r2SCAN+U gives tavorite-type LiNi(SO₄)F (remark: without LO-TO splitting) a top zone-centre optical mode of 1183 cm⁻¹.
r2SCAN+U gives Sr4MnPdO8 (space group Cmmm) (remark: has imaginary modes; without LO-TO splitting) a top zone-centre optical mode of 769 cm⁻¹.
DFT (r2SCAN) predicts that LaAlSi₂ (space group P3̄m1) (remark: without LO-TO splitting) has a top zone-centre optical mode of 378 cm⁻¹.
r2SCAN+rVV10 predicts that BaCaGeS4 (space group P21/m) (remark: has imaginary modes; without LO-TO splitting) has a top zone-centre optical mode of 431 cm⁻¹.
r2SCAN+rVV10 predicts that Ba3Al2As4 (space group Pnma) (remark: without LO-TO splitting) has a top zone-centre optical mode of 375 cm⁻¹.
r2SCAN+U gives Cu₂FeF₉ (space group P3̄m1) (remark: without LO-TO splitting) a top zone-centre optical mode of 620 cm⁻¹.
r2SCAN+U+rVV10 predicts that K₄MnBr₆ (space group R3̄c) (remark: without LO-TO splitting) has a top zone-centre optical mode of 181 cm⁻¹.
r2SCAN+rVV10 gives Cu(C4H4N2)(SCN) (space group P21) (remark: without LO-TO splitting) a top zone-centre optical mode of 3210 cm⁻¹.
DFT (r2SCAN) predicts that InHf₂(PO₄)₃ (space group R3̄c) (remark: without LO-TO splitting) has a top zone-centre optical mode of 1222 cm⁻¹.
r2SCAN+U predicts that Ag₂Co₃F₈ (space group C2/m) (remark: without LO-TO splitting) has a top zone-centre optical mode of 442 cm⁻¹.
DFT (r2SCAN) gives apatite-type Pb₅(PO₄)₃Br (remark: has imaginary modes; without LO-TO splitting) a top zone-centre optical mode of 1089 cm⁻¹.
DFT (r2SCAN) gives NbP4O12 (space group C2/c) (remark: without LO-TO splitting) a top zone-centre optical mode of 1351 cm⁻¹.
r2SCAN+U predicts that NiFeTa₄O₁₂ (space group Cmmm) (remark: without LO-TO splitting) has a top zone-centre optical mode of 888 cm⁻¹.
DFT (r2SCAN) gives Ca₂Bi₂O₅ (space group P1̄) (remark: without LO-TO splitting) a top zone-centre optical mode of 640 cm⁻¹.
DFT (r2SCAN) gives BiPdTeO6 (space group P-31c) (remark: has imaginary modes; without LO-TO splitting) a top zone-centre optical mode of 666 cm⁻¹.
r2SCAN+rVV10 gives RbNa₂Au₃As₂ (space group R3̄m) (remark: without LO-TO splitting) a top zone-centre optical mode of 232 cm⁻¹.
r2SCAN+U predicts that LaFeO₂(O₂) (space group P1̄) (remark: has imaginary modes; without LO-TO splitting) has a top zone-centre optical mode of 837 cm⁻¹.
DFT (r2SCAN) predicts that Ca4N2S (space group Cmcm) (remark: without LO-TO splitting) has a top zone-centre optical mode of 522 cm⁻¹.
DFT (r2SCAN) gives CuGe₂P₃ (space group Cc) (remark: without LO-TO splitting) a top zone-centre optical mode of 398 cm⁻¹.
r2SCAN+rVV10 predicts that LiSO3Cl (space group C2/m) (remark: without LO-TO splitting) has a top zone-centre optical mode of 1319 cm⁻¹.
DFT (r2SCAN) predicts that beta-CdP₂ (remark: without LO-TO splitting) has a top zone-centre optical mode of 467 cm⁻¹. As measured, it has a highest zone-centre phonon of 465.7 cm⁻¹ (single crystal, infrared reflectance).
DFT (r2SCAN) gives LaZnTl (space group P6₃/mmc) (remark: has imaginary modes; without LO-TO splitting) a top zone-centre optical mode of 160 cm⁻¹.
r2SCAN+rVV10 predicts that Li(O₂)₄ (space group R3̄m) (remark: without LO-TO splitting) has a top zone-centre optical mode of 1575 cm⁻¹.
r2SCAN+U predicts that FeV₂O₄ (space group I4₁/a) (remark: without LO-TO splitting) has a top zone-centre optical mode of 664 cm⁻¹.
r2SCAN+rVV10 predicts that RuBi₄Br₂ (space group C2/m) (remark: without LO-TO splitting) has a top zone-centre optical mode of 278 cm⁻¹.
DFT (r2SCAN) gives Na2Ca3B5O8(SO4)2(OH)2Cl (space group C2/c) (remark: without LO-TO splitting) a top zone-centre optical mode of 3638 cm⁻¹.
DFT (r2SCAN) predicts that Ag3Mn3TiS8 (space group R-3m) (remark: without LO-TO splitting) has a top zone-centre optical mode of 309 cm⁻¹.
r2SCAN+U gives NaHf₂VF₁₁ (space group C2/m) (remark: has imaginary modes; without LO-TO splitting) a top zone-centre optical mode of 638 cm⁻¹.
DFT (r2SCAN) gives TiBe₁₂ (space group I4/mmm) (remark: without LO-TO splitting) a top zone-centre optical mode of 860 cm⁻¹.
DFT (r2SCAN) predicts that Li₅Sn₂ (space group R3̄m) (remark: without LO-TO splitting) has a top zone-centre optical mode of 374 cm⁻¹.
DFT (r2SCAN) gives La2Zr2O7 (space group Fd-3m) (remark: without LO-TO splitting) a top zone-centre optical mode of 737 cm⁻¹.
r2SCAN+U gives SrZnCoF6 (space group P-31c) (remark: without LO-TO splitting) a top zone-centre optical mode of 459 cm⁻¹.